First-principles data

Mo₂Hf (No. 227)
functional: GGA-PBEsol
ΔEf: -0.16 eV per atom
observed: formation enthalpy = -19.2 kJ/mol (powder, high-temperature direct synthesis calorimetry)

gillespite I (FeBaSi₄O₁₀)
functional: GGA-PBE
elastic modulus C33: 90.3 GPa
elastic modulus C44: 16.5 GPa
elastic modulus C66: 39.7 GPa

zinc-blende BeS (F-43m)
functional: BLYP
V/N: 15.0 Å3/atom

MoSi2-type Al₂Os
functional: OFR2
V/N: 13.7 Å3/atom

B2 CoHf (No. 221)
functional: PET-OMat (a learned potential that was trained on PBE), at its own relaxed structure and not DFT's
V/N: 15.8 Å3/atom
observed: volume = 15.84 Å³/atom (diffraction)

Cs2CdGe3S8 (P212121), on the r2SCAN+rVV10 structure
functional: B3LYP
theoretical direct band gap: 3.70 eV
observed: band gap = 3.38 eV (orthorhombic)

B2 RhHf
functional: PET-MAD (a learned potential that was trained on r²SCAN), at its own relaxed structure and not DFT's
ΔEf: -0.88 eV per atom
observed: formation enthalpy = -191.6 kJ/mol (experimental value quoted from Topor and Kleppa)

α-Sn (No. 227)
functional: optB86b-vdW
frequency of the q = 0 transverse optical mode: 177 cm^-1
LO phonon frequency at Γ: 177 cm^-1
observed: zone-centre TO phonon = 200 cm⁻¹ (diamond, k = 0), zone-centre LO phonon = 6 THz (α, 90 K, inelastic neutron scattering)

perovskite CoRbF₃
functional: r²SCAN+D3
remark: without LO-TO splitting
highest-frequency Γ mode without LO–TO splitting: 395 cm^-1
observed: highest zone-centre phonon = 372.6 cm⁻¹ (infrared reflectivity fit)

Td-WTe₂
functional: optB86b-vdW
m_spin(W): 0.00 Bohr magnetons

cubic SrF₂ (No. 225)
functional: BLYP
static dielectric constant: 7.8
observed: static permittivity = 6.5 (300 K, at 500 Hz-100 GHz)

tetragonal Mn₂B
functional: B3LYP
ΔEf: 0.14 eV per atom
observed: formation enthalpy = -0.316 eV/atom (tetragonal, 298 K)

CdSiP2 (I-42d)
functional: OFR2
V/N: 21.0 Å3/atom

CuSO4 (Pnma)
functional: HSEsol
unit-cell edge length a: 8.320 Å
length of lattice vector b: 6.634 Å
unit-cell parameter c: 4.845 Å
observed: a = 8.409, b = 6.709, c = 4.833 Å (diffraction, on the paper's own axes)

NaYbS2 (R-3m)
functional: LDA
ΔEf: -1.66 eV per atom

Nb₃KO₈ (No. 63)
functional: HSE
theoretical direct band gap: 4.36 eV